When MgZnGa (No. 194) is calculated with DFT (PBEsol), the calculated energy gap is 0.00 eV.

We ran SevenNet-l3i5 (machine-learned potential) on Pd₃NiZn₂ (No. 123) and found that its mean atomic volume is 14.1 Å³/atom.

We ran r2SCAN meta-GGA on BeBiO₃ (No. 146) and found that its direction-averaged hole mass m_h (harmonic mean) is 2.462 m₀.

We ran mBEEF on GeSn₉ (No. 160) (+3% biaxial strain parallel to (0001)) and found that its density of states N(E) averaged over approximately E_F ± 0.2 eV is 0.089 states/eV per atom.

We ran HSE06 hybrid DFT on RhCu₂In (No. 123) (ε_[001] = -1.2%, uniaxial) and found that its density of states N(E) averaged over approximately E_F ± 0.2 eV is 0.190 states/eV per atom, its mean magnitude of the group velocity on the Fermi surface is 7.862 10⁵ m/s, its energy relative to the unstrained structure is 0.830 meV/atom and its tension-positive uniaxial stress is -1.444 GPa.

When AlGaSSe₂ (No. 9) is calculated with DFT (PBEsol), the polycrystalline longitudinal sound velocity is 3.500 km/s, the transverse elastic wave velocity in the polycrystal is 1.834 km/s and the Debye temperature derived from elastic moduli is 203.7 K.

When Lu2Se3 (R-3c) is calculated with optB86b-vdW, the calculated energy gap is 1.93 eV.

Measurements on YPd2Sn (Fm-3m) find a volume of 18.96 Å³/atom (diffraction). When YPd2Sn (Fm-3m) is calculated with PET-MAD-S 1.6 (machine-learned potential), the mean atomic volume is 19.3 Å³/atom.

When MgZn₃CdTe₅ (No. 1) is calculated with r2SCAN meta-GGA, the mean atomic volume is 30.8 Å³/atom.

When CrMo₂Ir₆Zn₃ (No. 65) is calculated with vdW-DF, the density of states N(E) averaged over approximately E_F ± 0.4 eV is 0.590 states/eV per atom.

We ran r2SCAN meta-GGA on CaYAg₂Ge₂ (No. 164) and found that its formation energy is -0.57 eV/atom.

We ran SevenNet-0 (machine-learned potential) on Ir₃Ge (No. 140) and found that its Voigt–Reuss–Hill shear modulus is 50.71 GPa, its isotropic Young's modulus in the Voigt–Reuss–Hill (VRH) scheme is 143.5 GPa, its elastic stiffness coefficient c11 is 367.0 GPa, its elastic stiffness coefficient c12 is 234.3 GPa, its elastic stiffness coefficient c13 is 243.5 GPa and its elastic stiffness coefficient c33 is 355.2 GPa.

When In₅GaP₄Sb₂ (No. 21) (ε_[010] = -0.5%, uniaxial) is calculated with HSE06 hybrid DFT, the calculated E_g (direct) is 0.705 eV, the energy relative to the unstrained structure is 0.122 meV/atom and the tension-positive uniaxial stress is -0.286 GPa.

When CuBC₄N₄ (No. 215) (-2.4% biaxial strain parallel to (111)) is calculated with PET-OMAD-S (machine-learned potential), the energy relative to the unstrained structure is 2.782 meV/atom and the ⟨σ_∥⟩ (tension positive) is -1.238 GPa.

We ran PET-OMat-S (machine-learned potential) on NaAlTe₂ (No. 5) and found that its mean atomic volume is 47.1 Å³/atom.

We ran DFT-LDA on LiTiRuAs (F-43m) and found that its electron effective mass is 0.70 m₀.